Computed values

Formula; Symmetry; Case; measured; Method; Remark; Atomic volume [Å3/atom]
Pb₂Si₃O₈; C2/m, #12; -; -; DFT-HSE06; -; 14
Pd₇Al₃; C2/m, #12; -; -; MEAM (force field); -; 14
Ba₅Ga₅Sn; P6̄m2, #187; -; -; PET-OMAD-S (machine-learned potential); -; 30
VNbWRu₃; P4mm, #99; (001) biaxial strain, ε = +1.6%; -; PET-MAD-S 1.6 (machine-learned potential); -; 15
HgN₄H₈Cl₂; C2/m, #12; -; -; DFT-r2SCAN; -; 10
AgNa4Cl5; Immm; -; -; DFT-PBEsol; -; 22
Pt₂Al₃; P3̄m1, #164; -; -; EAM (force field); -; 16
TaV₃Co₄Ge₄; Cc, #9; -; -; DFT-PBEsol; -; 13
monoclinic BaBiO3; C2/m; -; volume = 16.35 Å³/atom (diffraction); DFT-r2SCAN; -; 17
Ir₃Se₂Te₄; C2/m, #12; ε_[100] = +1.5%, uniaxial; -; PET-OMat-S (machine-learned potential); -; 23
TiMnIrGe; F4̄3m, #216; -; -; HISS; -; 13
Y₂Zr₂Rh₃; R3̄m, #166; (0001) biaxial strain, ε = -0.5%; -; DFT-r2SCAN; -; 21
Ti₅Mo₄; P3̄m1, #164; -; -; r2SCAN+SOC; -; 16
hexagonal ZrO; -; 15 GPa; ZrO (Fm-3m) at ambient pressure: volume = 12.33 Å³/atom (diffraction); DFT-PBEsol; -; 12
YLuCl2Br4; C2; +1.5% biaxial strain in the (001) plane; -; r2SCAN+D3(BJ); -; 34
CAl₄Cl₆O; R3m, #160; 1 GPa; -; rVV10; -; 25
Sn₂GeS₃; C2/c, #15; -; -; DFT-r2SCAN; -; 23
NiNb2O6; Cmmm; -; NiNb2O6 (Pbcn): volume = 11.09 Å³/atom (diffraction); DFT-HSE06; not the ground state; 11
SnAu; Pm3̄m, #221; -; SnAu (P63/mmc): volume = 22.35 Å³/atom (diffraction); HSE12; -; 22
LiVC₂O₆; R3̄, #148; -; -; DFT-HSE06; -; 9
KPH; P1, #1; -; -; DFT-PBEsol; -; 24
NiRuF₆; P312, #149; ε_[11̄00] = -2%, uniaxial; -; DFT-r2SCAN; -; 11
Cr₄Al₃; I4/mmm, #139; (001) biaxial strain, ε = +1.6%; -; DFT-r2SCAN; doubtful; 14
ZrAl3-type Pd3In; I4/mmm; +0.5% biaxial strain in the (001) plane; -; DFT-r2SCAN; -; 16
TaPt₃Se₈; C2/m, #12; -; -; r2SCAN+rVV10; -; 22
Pd₄Ag; R3̄m, #166; ε_[112̄0] = +2%, uniaxial; -; DFT-PBEsol; -; 15
Ti₂NbCrC₃; Cm, #8; -; -; DFT-PBEsol; -; 11
WPtS₃Se; P3m1, #156; -; -; r2SCAN+rVV10; -; 19
MnCo₃; P6₃/mmc, #194; -; -; MEAM (force field); -; 11
chalcopyrite CuAlS2; I-42d; +1% biaxial strain in the (110) plane; unstrained CuAlS2 (I-42d): volume = 18.38 Å³/atom (diffraction); MACE-MPA-0 (machine-learned potential); -; 19
CuCd₂InSe₄; I4̄2m, #121; -; -; DFT-PBEsol; -; 26
NbMo₃Se₆Te₂; P3m1, #156; (0001) biaxial strain, ε = -1.6%; -; rev-vdW-DF2; -; 21